## orthorhombic CuO in Cmce
MACE-MPA-0 (machine-learned potential) results
remark: doubtful: it relaxed to a cell whose proportions differ from the given one's by over 8%
average volume per atom: 11.2 Å^3/atom
observed: CuO (C2/c): volume = 10.13 Å³/atom (diffraction)

## monoclinic C<sub>8</sub>H<sub>18</sub>N<sub>2</sub>Se<sub>4</sub> in C2/m
r2SCAN+D3(BJ) results
average volume per atom: 11.7 Å^3/atom

## orthorhombic Ta<sub>3</sub>HgN in Cmcm
MACE-MPA-0 (machine-learned potential) results
average volume per atom: 15.6 Å^3/atom

## MnP-type MoAs, +1% biaxial strain in the (001) plane
DFT-PBEsol results
average volume per atom: 16.0 Å^3/atom

## tetragonal Ca<sub>3</sub>HfCrO<sub>7</sub> in I4mm
MACE-MPA-0 (machine-learned potential) results
average volume per atom: 13.1 Å^3/atom

## trigonal NbSi<sub>2</sub>C<sub>3</sub> in P3m1, at 9 GPa
DFT-PBEsol results
average volume per atom: 11.0 Å^3/atom

## Mn2IrCo3Ga2 in P-4m2
PET-OMat-S (machine-learned potential) results
average volume per atom: 12.3 Å^3/atom

## AgCuS in Cmcm, -3% biaxial strain in the (001) plane
DFT-PBEsol results
average volume per atom: 17.1 Å^3/atom
observed: unstrained AgCuS (Cmcm): volume = 18.00 Å³/atom (diffraction)

## CaCdSn in P63/mmc
SevenNet-0 (machine-learned potential) results
average volume per atom: 26.8 Å^3/atom

## rhombohedral Ta<sub>3</sub>WB<sub>3</sub> in R3m, +2.25% uniaxial strain along [0001]
DFT-PBEsol results
average volume per atom: 12.8 Å^3/atom

## trigonal ScGe<sub>2</sub>SbTe<sub>5</sub> in P3m1, +2% biaxial strain in the (0001) plane
r2SCAN+rVV10 results
average volume per atom: 29.8 Å^3/atom

## ZrZnPbAl in Pmmm, -0.8% biaxial strain in the (001) plane
DFT-r2SCAN results
average volume per atom: 19.5 Å^3/atom

## triclinic C<sub>14</sub>H<sub>14</sub>N<sub>4</sub>O<sub>6</sub> in P-1, +1.5% uniaxial strain along [100]
rVV10 results
average volume per atom: 8.9 Å^3/atom
observed: unstrained C14H14N4O6 (P-1): volume = 9.12 Å³/atom (100 K, diffraction)

## orthorhombic NbAlCo<sub>2</sub> in Amm2
DFT-PBEsol results
average volume per atom: 12.7 Å^3/atom

## monoclinic SrCaSnPbTe<sub>4</sub> in P2/m
DFT-r2SCAN results
average volume per atom: 34.8 Å^3/atom

## Cu2PtNiAl4 in Pmmm
DFT-r2SCAN results
average volume per atom: 13.0 Å^3/atom